{"formula": "hexagonal Ti₃RuAl₃Sn₂", "sg": "P6̄2m", "xc": "rev-vdW-DF2", "volume [Å³ per atom]": 18}
{"formula": "α-titanium", "sg": "P6₃/mmc", "xc": "GFN1-xTB (tight binding)", "volume [Å³ per atom]": 18, "observed": "volume 17.66 Å³/atom (diffraction)"}
{"formula": "orthorhombic Sr₂CdBi₂", "sg": "Cmc2₁", "xc": "PET-OMat-S (machine-learned potential)", "volume [Å³ per atom]": 36}
{"formula": "CaCuZn2Sn", "sg": "Fmm2", "xc": "PET-OMAD-S (machine-learned potential)", "volume [Å³ per atom]": 19}
{"formula": "rhombohedral ordered Cd₀.₆Mg₀.₄S₀.₂Te₀.₈", "sg": "R3m", "xc": "r2SCAN", "volume [Å³ per atom]": 32}
{"formula": "monoclinic Na₂Hf₂O₅", "sg": "C2/m", "case": "+0.75% strain applied along the [100] axis", "xc": "PBEsol", "volume [Å³ per atom]": 17}
{"formula": "rhombohedral Pd₃IrGeSi₃", "sg": "R3", "xc": "r2SCAN+rVV10", "volume [Å³ per atom]": 14}
{"formula": "Ta2CN", "sg": "P3m1", "xc": "r2SCAN", "volume [Å³ per atom]": 13}